Computed values

Within HSE06+D3, yellow HgI₂ [Cmc2₁] is found to have a volume of 37.4 Å³/atom. When it is measured, the volume is 40.75 Å³/atom (diffraction). Na2LiInP2 [Ibam] was studied in r²SCAN+rVV10, where its volume equals 20.9 Å³/atom. monoclinic Cs₄BaI₆ [C2/m] was studied in r²SCAN+rVV10, where its volume equals 58.4 Å³/atom. Within r²SCAN+rVV10, monoclinic Na₄Bi₂Te [C2/m] is found to have a volume of 29.7 Å³/atom. tetragonal RbNa₂TaS₄ [I4̄2m] was studied in DFT (r2SCAN), where its volume equals 28.2 Å³/atom. tetragonal YRh₂B₂ [I4/mmm] was studied in DFT (r2SCAN), where its volume equals 13.7 Å³/atom. Within r²SCAN+rVV10, Nb2CP [P63/mmc] is found to have a volume of 13.6 Å³/atom. Within hybrid DFT (HSE06), orthorhombic PtSnS [Pca2₁] is found to have a volume of 19.2 Å³/atom. trigonal RaTa₂O₆ [P3̄1m] was studied in DFT (r2SCAN), where its volume equals 16.2 Å³/atom. Within r²SCAN+rVV10, cubic Pb₃LaTe₄ [Pm3̄m] is found to have a volume of 34.7 Å³/atom. orthorhombic Mg₃Pt₃Ge₂Sb [Imm2] was studied in DFT (r2SCAN), where its volume equals 19.2 Å³/atom. Within vdW-DF-cx, ErTeI [Pmmn] is found to have a volume of 36.2 Å³/atom.